Simulation summary

| Compound | Space group | System | Theory | Remark | Result | measured |
|---|---|---|---|---|---|---|
| cobalt aluminide | - | thin (110)-oriented layer, t ≈ 10 Å, outermost Al atoms replaced with Pt | PBEsol | - | near-Fermi-level density of states (DOS, window half-width ≈ 0.2 eV) 1.056 states/eV per atom; DOS spin polarization near E$_F$ -51.39 %; highest spin magnetic moment among all atomic sites 1.551 μ_B | - |
| Rb2Pt3S4 | Fmmm | - | PBEsol | - | D$_{calc}$ 6.613 g/cc; average nearest-neighbor distance 2.603 Å; a 6.381 Å; cell parameter along the b axis 10.85 Å; lattice constant c 12.83 Å; mean separation ⟨d⟩ between rubidium and its 17 closest neighbors 3.729 Å | a = 6.39, b = 10.84, c = 13.3 Å (diffraction, on the paper's own axes) |
| orthorhombic ordered Ga$_{0.5}$Al$_{0.5}$As$_{0.5}$Sb$_{0.5}$ | Pmm2 | Pb dopant on a Ga site (Pb$_{\mathrm{Ga}}$), 1 out of 8 | PBEsol | - | a 4.201 Å; cell parameter along the b axis 4.226 Å; lattice constant c 5.960 Å; average bond length at the dopant site (4 nearest neighbors) 2.818 Å; change in cell volume per atom 2.522 % | - |
| orthorhombic SrPb$_2$BaHF$_7$ | Amm2 | - | PBEsol | - | D$_{calc}$ 6.201 g/cc; average nearest-neighbor distance 2.460 Å; a 4.231 Å; cell parameter along the b axis 8.286 Å; lattice constant c 11.82 Å; mean separation ⟨d⟩ between strontium and its 8 closest neighbors 2.520 Å | - |
| trigonal HfSiC$_2$ | P3m1 | - | TPSS | - | calculated bandgap 1.18 eV | - |
| ruthenium aluminide | - | thin (110)-oriented layer, ~8 Å thick | PBE | - | a 3.003 Å; cell parameter along the b axis 4.247 Å; average nearest-neighbor distance 2.589 Å; out-of-plane distance between the outermost atoms 6.338 Å | - |
| orthorhombic Sn$_3$Se$_2$Te(100) surface | Immm | 4.4 Å slab | HSE06 | - | ionisation energy 4.78 eV | - |
| monoclinic ordered Hf$_{0.8}$Ti$_{0.2}$Se$_2$ | C2/m | - | r²SCAN+D3(BJ) | - | average electron effective mass 0.63 m₀ | - |
| AgMg2GaSe2S2 | Pmn21 | - | r²SCAN | - | mean separation ⟨d⟩ between selenium and its 4 closest neighbors 2.558 Å | - |
| rhombohedral PtAgCu$_3$(11$\bar{2}$0) surface | R3m | 6.8 Å slab | PBE | - | γ$_{surf}$ 1.38 J/m^2 | - |
| hexagonal ordered In$_{0.5}$Ga$_{0.5}$Se | P6$_3$mc | - | SevenNet-l3i5+D3(BJ) (machine-learned potential) | without LO-TO splitting | highest-frequency Γ mode without LO–TO splitting 258 cm⁻¹ | - |
| monoclinic InAl$_2$N$_3$ | Cm | - | SCAN | - | atomic volume 11.9 Å³ per atom | - |
| rhombohedral BiSbSe$_3$ | R3m | freestanding sheet, 1-layer | PBE+D3(BJ) | - | average nearest-neighbor distance 2.859 Å; out-of-plane distance between the outermost atoms 6.972 Å; a 4.064 Å | - |
| trigonal ordered Cd$_{0.5}$Zn$_{0.5}$O | P3m1 | neutral F in an interstitial position (F$_{\mathrm{i}}$), 36 atoms per supercell | LDA | - | calculated widest band gap in the vicinity of the Fermi level 0.297 eV; calculated energy gap between occupied and unoccupied states 0.000 eV | - |
| orthorhombic BO$_2$N | Pmm2 | freestanding sheet, layer count 2 | LDA | doubtful | work function φ 7.79 eV | - |
| Ni2GaBi | Pmc21 | - | RPBE | - | near-Fermi-level density of states (DOS, window half-width ≈ 0.2 eV) 0.343 states/eV per atom | - |
| cubic iron(111) surface | Fm$\bar{3}$m | 7.9 Å slab | EAM (force field) | - | γ$_{surf}$ 1.43 J/m^2 | Fe (bcc, Im-3m): mean surface energy = 2.1 J/m² |
| wurtzite indium nitride(11$\bar{2}$0) surface | - | 7.1 Å slab | LDA | - | electron affinity χ 5.01 eV | InN (P63mc): electron affinity = 5.8 eV (approximate) |
| tetragonal barium metaplumbate | I4/mcm | - | PBEsol | doubtful: the gap is so narrow that the bands may be crossed or inverted | calculated bandgap 0.07 eV | - |
| LiMgN | - | (101) film, about 12 Å thick, with K for the outermost Li | HSE06 | - | ionisation energy 1.82 eV | - |
| tetragonal yttrium oxychloride(101) surface | P4/nmm | 9.9 Å slab | LDA | - | ionisation energy 6.67 eV | - |
| α-titanium | P6$_3$/mmc | - | PBE | - | atomic volume 17.3 Å³ per atom | volume = 17.66 Å³/atom (diffraction) |
| hexagonal LiCdC$_{12}$ | P6/mmm | Hg dopant on a Cd site (Hg$_{\mathrm{Cd}}$), 1 out of 4 | vdW-DF-cx | - | near-Fermi-level density of states (DOS, window half-width ≈ 0.4 eV) 0.127 states/eV per atom | - |
| rock-salt HfC | Fm-3m | Ti substituting for Hf, 1 in 16 | PET-MAD-S 1.6 (machine-learned potential) | - | substitutional energy 0.35 eV | - |